DFT results

beta-YF₃ / DFT (LDA) / calculated band gap 8.08 eV
Nb₄AlC₃ [No. 194] / revPBE+D3 / single-crystal elastic constant C33 378 GPa / single-crystal elastic constant C44 188 GPa / single-crystal elastic constant C66 162 GPa
Ca2N [R-3m] / vdW-DF-cx / enthalpy of formation -0.89 eV/atom
cubic spinel Ge₃N₄ / DFT-PBE / calculated direct gap Eg^dir 1.88 eV
Ni₃TeO₆ [No. 146] / revTPSS / unit cell dimension a 5.107 angstrom / c lattice constant 13.805 angstrom [measured: a = 5.109, c = 13.767 Å (292 K, X-ray diffraction)]
thio-LISICON Li₄GeS₄ / SCAN / V/N 18.5 Å3/atom [measured: volume 18.59 Å³/atom (diffraction)]
K₃B₆O₁₀Br [No. 160] / rVV10 / enthalpy of formation -2.46 eV/atom
pyrite-type MnTe₂ / PBE0 / unit cell dimension a 6.990 angstrom [measured: a = 6.95 Å (C2 (pyrite type), diffraction)]